DFT-PBEsol run on LiMgSeI (space group R3m, No. 160) finished: θD^el = 183.7 K
DFT (r2SCAN) run on InMoO₄F (space group C2/m, No. 12), -1.5% uniaxial deformation along [001] finished: lowest zone-center optical phonon frequency (negative if imaginary) = 16.58 cm^-1, mean clamped-ion dielectric constant = 2.932, polarization-averaged long-wavelength refractive index = 1.712
DFT (LDA) run on ordered Cd₀.₈Zn₀.₂S (space group I4̄m2, No. 119) finished: formation energy = -0.7 eV atom⁻¹
r2SCAN+rVV10 run on Co₄In₃Ge (space group Pmmm, No. 47) finished: mean density of states in a window of roughly ±0.4 eV centred on EF = 0.544 states/eV per atom, spin polarization near EF = -24.90 %, maximum spin magnetic moment on a single atom = 1.042 Bohr magnetons
DFT (r2SCAN) run on TaCu₅ (space group Cmmm, No. 65) finished: mean density of states in a window of roughly ±0.2 eV centred on EF = 0.550 states/eV per atom
SG4 run on WCo (space group P4/mmm, No. 123) finished: basal-plane ρλ = 7.264 10⁻¹⁶ Ω m², c-axis resistivity scaling figure of merit (ρ0λ) = 8.887 10⁻¹⁶ Ω m²
DFT-PBEsol run on magnesium cyanamide (space group R3̄m, No. 166), at 4 GPa (remark: without LO-TO splitting) finished: highest-frequency Γ mode without LO–TO splitting = 2177 cm^-1
hybrid DFT (HSE06) run on SrNiF₆ (space group R3̄m, No. 166), at 16 GPa finished: lowest zone-center optical phonon frequency (negative if imaginary) = -104.1 cm^-1
MS1 run on SrCaMg₄P₂As₂ (space group Cm, No. 8) finished: formation energy = -1.0 eV atom⁻¹
DFT (LDA) run on Cs2YLuS4 (space group P-3m1) finished: hole conductivity effective mass (directional harmonic mean) = 0.643 m0
r2SCAN+rVV10 run on C40 niobium disilicide (space group P6₂22, No. 180) finished: mean density of states in a window of roughly ±0.2 eV centred on EF = 0.352 states/eV per atom
vdW-DF3-opt2 run on Sc₄Au₆CuAg (space group I4mm, No. 107) finished: calculated Eg = 0.0 eV
DFT-PBEsol run on D022 VNi₃, sheared by +3.38% between the [100] and [001] axes (remark: without LO-TO splitting) finished: highest-frequency Γ mode without LO–TO splitting = 281 cm^-1
r2SCAN+D3(BJ) run on BeZnIBr₃ (space group P1, No. 1) finished: cell volume per atom = 31 Å^3/atom
vdW-DF-C09 run on La2IrAg (space group P21/m) finished: cell volume per atom = 25 Å^3/atom
DFT-PBEsol run on indium monosulfide (space group Pnnm, No. 58), -1.6% (001) biaxial strain (remark: doubtful: it relaxed to a cell whose proportions differ from the given one's by over 8%) finished: total energy per atom referenced to zero strain = 3.957 meV per atom, average in-plane stress (tensile positive) = -1.646 GPa
rSCAN run on GaAlNAs (space group P222₁, No. 17), -1% (010) biaxial strain (remark: doubtful: the average over energy may be far from the value at the Fermi level itself, and can even change the other way) finished: mean density of states in a window of roughly ±0.2 eV centred on EF = 0.149 states/eV per atom
hybrid DFT (HSE06) run on Cs₄AuLiAs₂ (space group C2/m, No. 12) finished: calculated Eg (direct) = 1.689 eV
DFT-PBEsol run on AgAu₂Al (space group Cm, No. 8) (remark: doubtful: it relaxed to a cell whose proportions differ from the given one's by over 8%) finished: lowest zone-center optical phonon frequency (negative if imaginary) = 68.20 cm^-1
r2SCAN+rVV10 run on Al₃N₂As (space group P6₃mc, No. 186) finished: mean density of states in a window of roughly ±0.4 eV centred on EF = 0.088 states/eV per atom
optPBE-vdW run on Pt₂AuAl (space group P4/mmm, No. 123) finished: lowest zone-center optical phonon frequency (negative if imaginary) = 80.65 cm^-1
SCAN+rVV10 run on SiSn (space group Imm2) finished: cell volume per atom = 28 Å^3/atom
DFT (r2SCAN) run on AgCdAsS4 (space group I-4) finished: crystallographic density Dx = 4.342 g/cc, avg. NN distance rNN = 2.299 angstrom, lattice parameter along the a axis = 5.562 angstrom, unit-cell parameter c = 10.47 angstrom, mean Cd-site bond distance (CN = 4) = 2.553 angstrom
DFT-PBEsol run on Y₅AlN₆ (space group Cmmm, No. 65) finished: lowest zone-center optical phonon frequency (negative if imaginary) = -300.7 cm^-1
DFT-PBEsol run on BaLu₂ZnSe₅ (space group I4/mcm, No. 140) (remark: doubtful) finished: electron effective mass = 0.33 m0
DD-RSH-CAM run on 6H-SiC (space group P63mc), at 7.5 GPa finished: calculated Eg = 3.1 eV; vs experiment: SiC (6H, P63mc) at ambient pressure: band gap 2.86 eV (300 K)
DFT-PBEsol run on Pd2AuAl3 (space group P4/mmm) finished: mean density of states in a window of roughly ±0.2 eV centred on EF = 0.256 states/eV per atom, modulus of rigidity (Hill average) = 40.52 GPa, E_Hill = 112.2 GPa, single-crystal elastic constant C11 = 181.4 GPa, single-crystal elastic constant C12 = 154.5 GPa, single-crystal elastic constant C13 = 148.7 GPa
hybrid DFT (HSE06) run on Nb₅In₃ (space group Cmmm, No. 65) finished: calculated Eg = 0.0 eV
DFT-PBEsol run on Ba₃S₂Se (space group P3̄m1, No. 164) finished: lowest zone-center optical phonon frequency (negative if imaginary) = 63.46 cm^-1, mean clamped-ion dielectric constant = 5.189, polarization-averaged long-wavelength refractive index = 2.278, birefringence (ne − no) = -0.003
DFT-PBEsol run on Ti₄NiCu (space group P4/mmm, No. 123) (remark: without LO-TO splitting) finished: highest-frequency Γ mode without LO–TO splitting = 317 cm^-1
DFT-PBEsol run on LuTiSn (space group P4/nmm, No. 129) finished: mean density of states in a window of roughly ±0.2 eV centred on EF = 0.909 states/eV per atom, orientationally averaged unscreened plasma frequency = 2.546 eV, intraband plasma frequency ωp (E ∥ ab) = 2.859 eV, ħω_p,c = 1.758 eV, direction-averaged ρλ = 21.20 10⁻¹⁶ Ω m², basal-plane ρλ = 16.70 10⁻¹⁶ Ω m²
hybrid DFT (HSE06) run on lanthanum aluminate (space group Imma, No. 74) finished: cell volume per atom = 11 Å^3/atom; vs experiment: LaAlO3 (Pm-3m): volume 11.11 Å³/atom (diffraction)